Computed values

Compound	Space group	Case	expt.	Theory	Remark	Result
In3NAs2	P3m1, no. 156	-	-	MS1	-	electronic density of states near the Fermi level (within about 0.4 eV) 0.112 states/eV per atom
PdNi2CoGe4	Pm, no. 6	-	-	r2SCAN meta-GGA	-	theoretical energy gap 0.00 eV
AuMn4Ta	F-43m, no. 216	-	-	HSE06 hybrid DFT	-	magnetic moment 2.31 μ_B/atom
anti-Ruddlesden–Popper Bi2Ca4O	-	+0.5% [100] uniaxial strain	-	HSE06 hybrid DFT	-	V/N 26.7 Å^3/atom
PtMn4TaC2	Immm, no. 71	-	-	MACE-MPA-0 (machine-learned potential)	-	lowest ω_opt(Γ) (< 0 if imaginary) 48.12 cm^-1
Hg3MgS2Se2	R3m, no. 160	biaxial ε_∥ = +1%, (0001) plane	-	DFT (PBEsol)	-	reflectance at 589 nm 27.61 %; n(589 nm) 3.001; extinction coefficient k at 589 nm 0.757; n(193 nm) 2.153; extinction coefficient k at 193 nm 1.696
Ni3Te4	R-3m	-	-	PBEsol+DMFT	-	maximum dynamically screened moment of a d shell in the paramagnetic state 0.064 Bohr magnetons; maximum short-time (τ = 0) d-shell moment 1.006 Bohr magnetons; quasi-particle mass in units of the bare band mass 1.193
CrS	P63/mmc	-	volume 14.81 Å³/atom (diffraction)	r2SCAN meta-GGA	not the ground state	V/N 16.7 Å^3/atom
CaLa2TiO6	R-3	-	-	HSE06 hybrid DFT	-	V/N 13.6 Å^3/atom
MnMoV3Ti3	R-3, no. 148	-	-	r2SCAN meta-GGA	-	V/N 14.5 Å^3/atom
Al3Ni4W	I4/mmm, no. 139	+2% [001] uniaxial strain	-	HSE06 hybrid DFT	-	theoretical energy gap 0.00 eV
NaFr3BrCl3	Amm2, no. 38	-	-	DFT (PBEsol)	doubtful	harmonic average of the effective mass of holes over crystal directions 1.237 m_0